Simulation summary

Compound & Symmetry & System & Theory & Remark & ΔH$_{f}$ [eV per atom] & expt. \\
\hline
HfLa$_{2}$MgO$_{6}$ & R$\bar{3}$ & - & MACE-MPA-0 (machine-learned potential) & - & -3.51 & - \\
Ga2AlAsN2 & C2221 & - & SCAN & doubtful: it includes the strain energy of another functional's geometry & -0.49 & - \\
S$_{2}$Se$_{2}$VZr & C2/m & - & rev-vdW-DF2 & - & -1.14 & - \\
Ni2MoTe6 & C2/m & - & DFT (LDA) & not the ground state; doubtful: it includes the strain energy of another functional's geometry & -0.01 & - \\
rock-salt AsGa & Fm$\bar{3}$m & - & DFT-HSE06 & doubtful: it includes the strain energy of another functional's geometry & -0.03 & AsGa (F-43m): formation enthalpy -71 kJ/mol (298 K, thermochemical tables) \\
AlGaMgPd$_{5}$ & I4mm & - & DFT-PBEsol & - & -0.71 & - \\
In4Te3 & Pnnm & - & optPBE-vdW & doubtful: it includes the strain energy of another functional's geometry & -0.29 & formation enthalpy -235.5 kJ/mol (powder, 298.15 K, bomb calorimetry of the reaction with Te to InTe) \\
CuGe$_{2}$SSe$_{2}$ & Imm2 & - & SOGGA11 & - & -0.19 & - \\
Ag$_{5}$Ti & Cmmm & - & r2SCAN+rVV10 & doubtful: it includes the strain energy of another functional's geometry & 0.10 & - \\
PbS$_{6}$Sr$_{5}$ & P$\bar{3}$1m & - & DFT-r2SCAN & - & -2.07 & - \\
Au$_{3}$SnSr & P4/nmm & - & DFT-r2SCAN & - & -0.53 & - \\
Bi$_{2}$Li$_{3}$Y & P$\bar{3}$m1 & - & DFT-r2SCAN & - & -0.83 & - \\
HS$_{2}$Sb & C2/m & - & SCAN+rVV10 & - & -0.26 & - \\
NiPV$_{6}$ & P$\bar{3}$ & - & DFT-HSE06 & doubtful: it includes the strain energy of another functional's geometry & -0.44 & - \\
Ge$_{2}$NiPd$_{2}$Si & P$\bar{4}$m2 & - & SCAN & doubtful: it includes the strain energy of another functional's geometry & -0.31 & - \\
Cl$_{2}$GeY$_{2}$ & R$\bar{3}$m & - & vdW-DF-C09 & - & -1.91 & - \\
P$_{8}$Se$_{11}$Te & P1 & - & MACE-MPA-0+D3(BJ) (machine-learned potential) & - & 0.03 & - \\
CuGdSi & P4/nmm & - & BEEF-vdW & - & -0.59 & - \\
imiterite (Ag2HgS2) & P21/c & - & DFT-r2SCAN & - & -0.16 & - \\
Ba$_{3}$F$_{8}$O$_{6}$PbW$_{2}$ & P1 & - & DFT (LDA) & doubtful: it includes the strain energy of another functional's geometry & -3.31 & - \\
BaMn$_{2}$PSb & I4mm & moments aligned ferromagnetically & DFT-PBEsol & - & -0.54 & - \\
Zr4Pd3Au & Pm & - & r2SCAN+D3(BJ)-ATM & - & -0.64 & - \\
RuZr$_{15}$ & Pm$\bar{3}$m & - & PET-OMat-S (machine-learned potential) & - & -0.02 & - \\
Mg2Sc2Pd3Pt9 & I4/mmm & - & DFT-r2SCAN & - & -0.83 & - \\